Calculated properties

β-Bi$_2$Pd, uniaxially strained by -2.4% along [110] / PBE+D3(BJ) / density of states within about 0.2 eV of the Fermi level: 0.400 states/eV per atom / mean Fermi velocity: 9.071 10⁵ m/s / energy relative to the unstrained cell: 2.581 meV/atom / uniaxial stress, positive in tension: -1.235 GPa
D019 Fe$_3$Sn, spin-paired calculation / AM05 / density of states within about 0.2 eV of the Fermi level: 3.071 states/eV per atom
TaMoS$_3$Se (space group P3m1), ε$_{biax}$ = +3% in the (0001) plane / vdW-DF-cx / density of states within about 0.2 eV of the Fermi level: 0.432 states/eV per atom
Ta$_2$Nb$_2$CN$_3$ (space group P-6m2) / PW91 (remark: doubtful) / density of states within about 0.2 eV of the Fermi level: 0.388 states/eV per atom
simple cubic Sn / rSCAN (remark: doubtful) / density of states within about 0.2 eV of the Fermi level: 0.549 states/eV per atom
MnAg (space group Pm-3m), on the lattice of CdAg / r2SCAN / density of states within about 0.2 eV of the Fermi level: 0.454 states/eV per atom / mean Fermi velocity: 8.614 10⁵ m/s / spin polarisation near the Fermi level: -35.24 % / shear modulus (Hill average): 27.23 GPa / Young's modulus (Hill average): 69.68 GPa / elastic constant C11: 67.95 GPa
Zn5S4Te (space group R-3m) / PBEsol / density of states within about 0.2 eV of the Fermi level: 0.155 states/eV per atom
rock-salt SnSb (space group Fm-3m), -0.5% uniaxial strain along [001] / LDA / density of states within about 0.2 eV of the Fermi level: 0.431 states/eV per atom / mean Fermi velocity: 13.81 10⁵ m/s / energy relative to the unstrained cell: 0.430 meV/atom / uniaxial stress, positive in tension: -0.783 GPa
TaNbC2 (space group P4/mmm) / WC+SOC / density of states within about 0.2 eV of the Fermi level: 0.329 states/eV per atom / mean Fermi velocity: 8.558 10⁵ m/s
bcc Ti / LDA (VWN) / density of states within about 0.2 eV of the Fermi level: 2.291 states/eV per atom / mean Fermi velocity: 2.992 10⁵ m/s
Hf$_2$Ti$_2$VN$_5$ (space group C2/m), ε$_{biax}$ = +2% in the (001) plane / r2SCAN / density of states within about 0.2 eV of the Fermi level: 0.360 states/eV per atom / energy relative to the unstrained cell: 14.33 meV/atom / mean in-plane stress, positive in tension: 10.97 GPa
ZrCl3 (space group P63/mcm), -2.4% biaxial strain in the (10-10) plane / r2SCAN+rVV10 (remark: doubtful: the average over energy may be far from the value at the Fermi level itself, and can even change the other way) / density of states within about 0.2 eV of the Fermi level: 0.300 states/eV per atom
HfZrSiTa (space group Pm) / rev-vdW-DF2 / density of states within about 0.2 eV of the Fermi level: 0.900 states/eV per atom
B$_2$CoNi (space group P4/mmm) / LDA / density of states within about 0.2 eV of the Fermi level: 0.514 states/eV per atom / mean Fermi velocity: 3.758 10⁵ m/s / spin polarisation near the Fermi level: 12.09 % / largest spin moment on one atom: 0.502 μB
LiDy$_4$FeCd$_2$ (space group R-3m) / PBE / density of states within about 0.2 eV of the Fermi level: 6.554 states/eV per atom / spin polarisation near the Fermi level: -89.60 % / largest spin moment on one atom: 4.680 μB
ZrMoN2 (space group R-3m) / LDA / density of states within about 0.2 eV of the Fermi level: 0.531 states/eV per atom / mean Fermi velocity: 4.851 10⁵ m/s
Mn3Ni2AgP3 (space group Amm2), +0.8% biaxial strain in the (001) plane / LDA / density of states within about 0.2 eV of the Fermi level: 0.648 states/eV per atom / spin polarisation near the Fermi level: -38.39 % / largest spin moment on one atom: 2.164 μB
TaVMoSi$_6$ (space group P2), ε$_{biax}$ = +1.2% in the (001) plane / AM05 / density of states within about 0.2 eV of the Fermi level: 0.432 states/eV per atom
Sr$_2$SbNbO$_6$ (space group P4/mmm) / r2SCAN (remark: doubtful) / density of states within about 0.2 eV of the Fermi level: 0.288 states/eV per atom
Ti3Nb2N5 (space group Immm), +1% biaxial strain in the (001) plane / PBEsol / density of states within about 0.2 eV of the Fermi level: 0.454 states/eV per atom / mean in-plane stress, positive in tension: 5.490 GPa
SnHfTe3S (space group No. 6) / r2SCAN+D3(BJ) (remark: doubtful) / density of states within about 0.2 eV of the Fermi level: 0.191 states/eV per atom
NbWS$_4$, 2D slab / PBE / density of states within about 0.2 eV of the Fermi level: 0.449 states/eV per atom
Hf3Nb3C4 (space group P3m1), at 8 GPa / SCAN / density of states within about 0.2 eV of the Fermi level: 0.538 states/eV per atom
PtPdTe$_2$Se$_2$ (space group Pm), uniaxially strained by -1.2% along [010] / PBEsol / density of states within about 0.2 eV of the Fermi level: 0.427 states/eV per atom / energy relative to the unstrained cell: 0.982 meV/atom / uniaxial stress, positive in tension: -1.234 GPa
Cd$_3$Y$_2$Pb$_3$ (space group P-6m2) / PBEsol / density of states within about 0.2 eV of the Fermi level: 0.467 states/eV per atom
FeSe (space group F-43m) / rev-vdW-DF2 (remark: not the ground state) / density of states within about 0.2 eV of the Fermi level: 0.871 states/eV per atom / mean Fermi velocity: 4.057 10⁵ m/s / spin polarisation near the Fermi level: 20.37 % / largest spin moment on one atom: 0.623 μB / Drude plasma energy (mean over directions): 4.904 eV / resistivity times mean free path, ρλ (mean over directions): 10.26 10⁻¹⁶ Ω m² [experiment: FeSe (P4/nmm): plasma energy 1.36 eV (roughly, in the basal plane, from two Drude terms together, at 8 and 300 K, by infrared and optical reflectance, on a film)]
Pb$_2$ZrTaO$_6$ (space group P4/mmm) / r2SCAN / density of states within about 0.2 eV of the Fermi level: 0.445 states/eV per atom
CeB$_6$ (space group Pm-3m) / revPBE (remark: doubtful) / density of states within about 0.2 eV of the Fermi level: 0.726 states/eV per atom / spin polarisation near the Fermi level: 64.69 %
L10 NiFe, under 1.5 GPa / r2SCAN / density of states within about 0.2 eV of the Fermi level: 0.544 states/eV per atom / mean Fermi velocity: 5.512 10⁵ m/s / spin polarisation near the Fermi level: -52.31 % / largest spin moment on one atom: 2.832 μB [experiment: Fe0.5Ni0.5 (alloy, Fm-3m) at ambient pressure: ordered moment 2.6 μB (for Fe, neutron diffraction and magnetometry)]
CaZn$_2$Cu$_3$ (space group Cmmm), uniaxially strained by -1.5% along [100] / r2SCAN (remark: doubtful: the k-mesh, or the interpolation on it, may be too coarse) / density of states within about 0.2 eV of the Fermi level: 0.445 states/eV per atom
Co$_2$Ge (space group P6$_3$/mmc), under 6 GPa / LDA / density of states within about 0.2 eV of the Fermi level: 1.081 states/eV per atom
LaAgCu (space group P-6m2) / PBE / density of states within about 0.2 eV of the Fermi level: 0.717 states/eV per atom / mean Fermi velocity: 4.785 10⁵ m/s